DFT results

Q: What does phonons alone in r2SCAN, at 300 K give for LuCdIn2 (space group P4/mmm)?
A: The electron MFP at room temperature from r²SCAN is 17.3 nm.

Q: What does DFT-PBEsol give for NiPtZn₂ (space group Pmmm)?
A: The intrinsic (phonon-limited) resistivity along the easy transport direction at room temperature is 2.75 uOhm cm, the electrical resistivity anisotropy ratio (max/min) is 1.98, the ρph(77 K) from Ziman's resistivity formula is 0.68 uOhm cm, the phonon-limited (1/ρ)(dρ/dT) at room temperature is 0.36 % per K, the electron mean free time in the Drude model at room temperature is 30.2 fs and the plasma frequency (PBEsol) is 6.43 eV.

Q: What does DFT-PBE give for BaSrZn (space group I4mm) (wavelength: 633, thickness: 10)?
A: The minimum plasma frequency over polarization directions is 3.21 eV, the 633 nm reflectivity is 68 %, the −ε1/ε2 at 633 nm is 1.14, the CIE 1976 lightness (L*) is 81, the CIE a* is 6 and the colour coordinate b* is 4.

Q: What does DFT-PBEsol give for NaBaPt₂P₂ (space group P6̄m2)?
A: The volume per atom is 21.5 Å3/atom.

Q: What does r2SCAN with independent particles and HSE06's gap, where absorption reaches 1 per μm give for KBaSiP₂ (space group Fmmm) (gap: HSE06, wavelength: 589, thickness: 50) (remark: by direct transitions alone, 0.06 eV above the indirect gap)?
A: The absorption onset (α = 1 μm⁻¹) is 1.16 eV.

Q: What does DFT-r2SCAN give for potassium isocyanate (space group P3̄m1)?
A: The net magnetic moment μ is 0.00 μ_B/atom.

Task: estimate the DFT-r2SCAN result for argentic oxide (space group Fm3̄m).
Answer: density of states at the Fermi energy 0.658 per eV per atom

Task: estimate the r2SCAN+rVV10 result for disodium trititanate (space group P2₁/m).
Answer: volume per atom 11.9 Å3/atom
Measurements on Na2Ti3O7 (P21/m) find a volume of 12.16 Å³/atom (diffraction).

Q: What does at 0 K, r2SCAN give for AgBiTi₂O₆ (space group Cm)?
A: The maximum clamped Pockels coefficient r^S is 34.59 pm/V, the clamped Pockels figure of merit n³r maximised over direction is 549.3 pm/V and the maximum ratio of clamped n³r to the dielectric constant in the field direction is 10.36 pm/V.

Q: What does G0W0 with spin-orbit coupling give for K₅BiWO₄ (space group R3̄m)?
A: The calculated bandgap is 1.42 eV.

Task: estimate the DFT-r2SCAN result for defect chalcopyrite CdAl2S4 (space group I-4).
Answer: formation energy -1.16 eV/atom

Q: What does DFT-r2SCAN give for CaNiPN (space group P4/nmm)?
A: The intraband plasma energy at the r2SCAN level is 3.64 eV, the r2SCAN resistivity of a square wire of width 8 nm at room temperature is 32.9 uOhm cm, the phonon-limited resistivity at 77 K from the Ziman formula (r2SCAN) is 3.09 uOhm cm, the r2SCAN phonon-limited TCR at room temperature is 0.40 % per K, the Drude mean free time of electrons at room temperature from the r2SCAN functional is 12.6 fs and the maximum-to-minimum directional resistivity ratio from the r²SCAN functional is 5.16.

Q: What does DFT-HSE06 give for KCrMoS₄ (space group Pm)?
A: The calculated bandgap is 0.37 eV.

Task: estimate the rev-vdW-DF2 result for Hf₂PtSi (space group Amm2).
Answer: calculated bandgap 0.00 eV

Task: estimate the DFT-r2SCAN result for ZnInPS (space group Pmn2₁).
Answer: CBM effective mass 0.15 m_0

Q: What does DFT-r2SCAN give for HfIr₃B (space group Pm3̄m)?
A: The attenuation length at a wavelength of 30.4 nm from time-dependent DFT is 8.3 nm, the attenuation length at a wavelength of 58.4 nm from time-dependent DFT is 5.0 nm, the R(30.4 nm) from TDDFT is 3.57 % and the R(58.4 nm) from TDDFT is 30.0 %.

Task: estimate the anisotropic Eliashberg theory in PBEsol result for PdPt₄PbGe (space group P4/mmm).
Answer: Tc (aniso. Eliashberg) 0.0 K

Task: estimate the Boltzmann equation in r2SCAN result for NaMg₄V₃O₁₂ (space group I4̄2d) (temperature: 300).
Answer: Tr(κL)/3 (r2SCAN, T = 300 K) 4.82 W/m·K, smallest eigenvalue of the κL tensor at room temperature (r2SCAN-BTE) 3.72 W/m·K, anisotropy factor κ_lat(max)/κ_lat(min) at room temperature from the BTE with the r2SCAN meta-GGA 1.44, mean relative phonon linewidth at room temperature (BTE, r2SCAN) 1.8 % and relative coherence contribution to the lattice thermal conductivity at room temperature (BTE, r2SCAN) 17 %

Task: estimate the r2SCAN+rVV10 result for K2PbSnSb2 (space group P3m1).
Answer: formation energy -0.42 eV/atom

Q: What does DFT-r2SCAN give for LiPtGe (space group P63/mmc)?
A: The calculated bandgap is 0.00 eV.

Task: estimate the r2SCAN+D4 result for Bi3O2S2Cl (space group I4mm).
Answer: electron effective mass for density of states calculations 1.06 m_0, minimum interband spacing to the next-higher band over near-edge electron states 0.33 eV, m*e along the lightest axis 0.15 m_0, splitting between the lowest and next conduction bands at the conduction band minimum 0.38 eV, hole DOS mass 0.86 m_0 and minimum energy spacing between the highest and second-highest valence bands near the band edge 0.63 eV

Task: estimate the DFT-r2SCAN result for LiGeON (space group Pnma).
Answer: formation energy -1.28 eV/atom

Task: estimate the DFT-HSE06 result for KLi₂F₃ (space group I4/mmm).
Answer: calculated minimum direct band gap 9.74 eV

Task: estimate the DFT-PBEsol result for Pt₂TeSe (space group R3m).
Answer: electrical resistivity of a square nanowire 8 nm wide at room temperature 23.7 uOhm cm